{"compound": "A15 Nb3Si", "space_group": "Pm-3n", "method": "DFT (PBEsol)", "remark": "doubtful", "density of states within about 0.2 eV of the Fermi level [states/eV per atom]": 1.289}
{"compound": "α-O2Pb", "space_group": "Pbcn", "method": "DFT-LDA", "remark": "doubtful: it relaxed to a cell whose proportions differ from the given one's by over 8%", "theoretical smallest direct gap [eV]": 0.037}
{"compound": "Ba2O8Pd3Zr2", "space_group": "I4/mmm", "method": "DFT (PBEsol)", "remark": "doubtful", "density of states within about 0.4 eV of the Fermi level [states/eV per atom]": 0.521}
{"compound": "PtSe6Sn2", "space_group": "P-3m1", "system": "+2.4% uniaxial strain along [11-20]", "method": "DFT-LDA", "volume [Å³/atom]": 23.1}
{"compound": "AsGa2P2Sc", "space_group": "P-6m2", "method": "PBE+D3(BJ)", "volume [Å³/atom]": 24.2}
{"compound": "Al2CuNi", "space_group": "Fm-3m", "method": "WC", "density of states within about 0.2 eV of the Fermi level [states/eV per atom]": 0.234, "mean Fermi velocity [10⁵ m/s]": 10.07}
{"compound": "Fe3Mn2Ni", "space_group": "P4/mmm", "method": "DFT (PBEsol)", "density of states within about 0.2 eV of the Fermi level [states/eV per atom]": 1.481, "spin polarisation near the Fermi level [%]": -2.78, "largest spin moment on one atom [μB]": 2.113}
{"compound": "CsGeI3", "space_group": "R3m", "system": "-0.5% biaxial strain in the (11-20) plane", "experiment": "unstrained CsGeI3 (R3m): a = 8.358, c = 10.61 Å (293 K, diffraction)", "method": "DFT (PBEsol)", "lattice constant a [Å]": 8.245, "lattice constant c [Å]": 10.45, "density [g/cm³]": 4.728, "mean distance to the nearest neighbour [Å]": 3.036, "shortest distance from I to its first shell of neighbours [Å]": 2.764, "longest distance from I to its first shell of neighbours [Å]": 2.766}
{"compound": "SiGe", "space_group": "Pmc21", "method": "AM05", "bulk modulus [GPa]": 80}
{"compound": "O5TiW", "space_group": "Cc", "method": "PET-MAD-S 1.6 (machine-learned potential)", "bulk modulus [GPa]": 110}
{"compound": "Al5AsP4", "space_group": "I-4", "method": "r2SCAN meta-GGA", "theoretical smallest direct gap [eV]": 2.317}
{"compound": "TaNb2N3", "space_group": "P-3m1", "method": "LDA (VWN)", "density of states within about 0.2 eV of the Fermi level [states/eV per atom]": 0.457}